First-principles data

Calculations on TiGeSi [No. 43] with GGA-PBEsol yield a volume per atom of 14.7 A^3/atom. With GGA-PBE, we obtain for TaNbO5 [No. 6] (-1.2% biaxial strain in the (010) plane) a distance from Ta to its farthest first-shell neighbor of 2.173 angstrom and a strain along the (010) plane normal of 0.196 %. Calculations on SiGe [No. 11] (-2.4% biaxial strain in the (001) plane) with GGA-PBE yield a volume per atom of 21.3 A^3/atom. Calculations on SnWO5 [No. 6] (+2.4% uniaxial strain along [001]) with GGA-PBEsol (remark: doubtful: the gap is so narrow that the bands may be inverted) yield a directional harmonic mean hole mass ⟨1/m_h*⟩⁻¹ of 2.165 mₑ. With LDA, we obtain for magnesium titanate [No. 140] a D_calc of 3.968 g/cm^3, a mean nearest-neighbour distance of 1.965 angstrom, a lattice constant a of 5.198 angstrom, a c of 7.445 angstrom and a mean distance d_avg of the 12 nearest atoms from the Mg site of 2.635 angstrom. Experiment gives MgTiO3 (R-3) a density of 3.91 g/cm³ (298 K). Calculations on ScGaAl2O6 [R3] with GGA-PBEsol yield an average electron effective mass of 0.42 mₑ. With HSE06, we obtain for cadmium chloride [No. 166] a calculated lowest direct bandgap of 4.797 eV. When CdCl2 (R-3m) is measured, the band gap is 6.4 eV (single crystal, near-normal-incidence reflectance). Calculations on NiCuSn2 [No. 156] with GGA-PBE yield a volume per atom of 18.3 A^3/atom. Calculations on a two-dimensional (2D) nanosheet of GeSb2Se4 (+1% biaxial strain in its plane) with LDA yield an energy difference ΔE with respect to the unstrained lattice of 1.592 meV per atom and an avg. in-plane σ_2D (tension > 0) of 1.191 N/m. Calculations on In2Al3As4Sb [No. 160] (-0.8% uniaxial strain along [11-20]) with GGA-PBE yield a calculated bandgap energy of 0.32 eV. Calculations on Zn2In2O5 [P63/mmc] with GGA-PBE yield an average electron effective mass of 0.13 mₑ. Calculations on fluorite-type cobalt disilicide [No. 225] (+0.75% biaxial strain in the (001) plane) with r²SCAN yield a density of states N(E) averaged over approximately E_F ± 0.2 eV of 0.332 states/eV per atom and an average v_F of 7.735 10⁵ m/s. With GGA-PBE, we obtain for LiCrRu2 [Fm-3m] (-0.5% biaxial strain in the (001) plane) a D_calc of 8.811 g/cm^3, a mean nearest-neighbour distance of 2.519 angstrom, a shortest Cr–X distance (X in the first shell) of 2.519 angstrom, a distance from Cr to its farthest first-shell neighbor of 2.519 angstrom and a strain along the (001) plane normal of 0.558 %. Calculations on CdBrI [P-4m2] (on the lattice of HgBrI) with LDA (remark: doubtful: it relaxed to a cell whose proportions differ from the given one's by over 8%) yield a bulk elastic modulus of 23 GPa. With GGA-PBEsol, we obtain for TiFe [Pm-3m] a volume per atom of 12.5 A^3/atom. Experiment gives it a volume of 13.18 Å³/atom (diffraction). With GGA-PBEsol, we obtain for LiRh2Sn [No. 225] a D_calc of 9.620 g/cm^3, a mean nearest-neighbour distance of 2.649 angstrom, a lattice constant a of 6.117 angstrom and a mean distance d_avg of the 8 nearest atoms from the Rh site of 2.649 angstrom. Calculations on half-Heusler TaFeSb [F-43m] with r²SCAN yield a formation energy of -0.19 eV atom⁻¹. With GGA-PBEsol, we obtain for ZrCrN2 [No. 123] a formation energy of -1.18 eV atom⁻¹. With PET-OMat-S (machine-learned potential), we obtain for RuRhCo2 [No. 156] (-0.75% biaxial strain in the (0001) plane) an energy difference ΔE with respect to the unstrained lattice of 2.062 meV per atom and a mean in-plane normal stress in the tension-positive convention of -3.583 GPa. With GGA-PBE, we obtain for Sn3SiO8 [Cmmm] (+2% biaxial strain in the (100) plane) (remark: doubtful) an energy difference ΔE with respect to the unstrained lattice of 12.68 meV per atom. With PBE+D3(BJ), we obtain for TaSnS4 [P-6m2] a D_calc of 5.832 g/cm^3, a mean nearest-neighbour distance of 2.535 angstrom, a lattice constant a of 3.431 angstrom, a c of 11.95 angstrom and a mean distance d_avg of the 6 nearest atoms from the Ta site of 2.501 angstrom. Calculations on SrScFeO4 [P212121] with PBE+U yield a lattice constant a of 5.956 angstrom, a length of lattice vector b of 6.663 angstrom and a c of 10.38 angstrom. Calculations on Fe2PtPd [No. 25] (on the lattice of Fe2PtNi) with GGA-PBEsol yield a mean nearest-neighbour distance of 2.553 angstrom and a mean distance d_avg of the 12 nearest atoms from the Pd site of 2.594 angstrom. Calculations on Sb2SeTe2 [No. 160] (-1% uniaxial strain along [11-20]) with PET-OMat-S+D3(BJ) (machine-learned potential) yield an energy difference ΔE with respect to the unstrained lattice of 0.357 meV per atom and a uniaxial tensile stress (negative in compression) of -0.395 GPa. With r²SCAN, we obtain for InGa2Al3N6 [Cm] a lattice constant a of 16.69 angstrom, a length of lattice vector b of 3.191 angstrom, a c of 5.193 angstrom, a D_calc of 5.034 g/cm^3, a mean nearest-neighbour distance of 1.913 angstrom and a conventional unit cell angle β of 90.16 degrees. Calculations on niobium dioxide [No. 141] with PET-OMat-S (machine-learned potential) yield a volume per atom of 12.4 A^3/atom. When NbO2 (I41/a) is measured, the volume is 11.71 Å³/atom (diffraction). With revPBE, we obtain for BaSr2Co3O6 [C2] a volume per atom of 16.0 A^3/atom. Calculations on Zn3SSeTe [No. 44] with GGA-PBE (remark: doubtful: it includes the strain energy of another functional's geometry) yield a formation energy of -0.62 eV atom⁻¹. Calculations on FeSi-type RuSi [P213] with GGA-PBEsol yield a volume per atom of 12.9 A^3/atom. With SCAN, we obtain for Hf2TiVN4 [No. 99] (at 4 GPa) a density of states N(E) averaged over approximately E_F ± 0.2 eV of 0.479 states/eV per atom. With GGA-PBEsol, we obtain for NaLaScNbO6 [No. 12] (+3% uniaxial strain along [100]) a calculated lowest direct bandgap of 3.055 eV. Calculations on BST50 [No. 38] (-3% biaxial strain in the (001) plane) with rigid-ion Morse (force field) (remark: doubtful: it relaxed to a cell whose proportions differ from the given one's by over 8%) yield a volume per atom of 12.1 A^3/atom.